According to r2SCAN+U, silver cobalt oxide (R-3m) has a calculated band gap of 1.69 eV.
At the DD-r2SCANH with spin-orbit coupling level, hafnium carbodiimide (C2/c) shows a calculated band gap of 4.33 eV.
According to DD-RSH-CAM with spin-orbit coupling, WSi2N4 (R3m) has a calculated band gap of 2.94 eV.
At the r²SCAN level, La8LuAgSi6O26 (P3) shows a calculated band gap of 4.34 eV.
At the r²SCAN level, Ca3Al6N8 (Pbam) shows a calculated band gap of 1.52 eV.
At the HSEsol level, BeGe2Si3As2 (P-4m2) shows a calculated band gap of 1.13 eV.
According to DD-r2SCANH with spin-orbit coupling, AgVO3 (R3c) has a calculated band gap of 2.72 eV.
At the r2SCAN+U level, Na3Cu7O5 (P-62c) shows a calculated band gap of 0.74 eV.
According to DD-RSH-CAM with spin-orbit coupling, Ra2SiO4 (P-3m1) has a calculated band gap of 6.42 eV.
According to r²SCAN, Hg2Ga3 (I-43d) has a calculated band gap of 0.00 eV.
According to HSE06, SrIr2O6 (P-31m) has a calculated band gap of 1.35 eV.
As measured, InTe (P63/mmc) has a band gap of 2.1 eV (film, 1 layer, scanning tunnelling spectroscopy). At the HSE06 level, InTe (P63/mmc) shows a calculated band gap of 1.03 eV.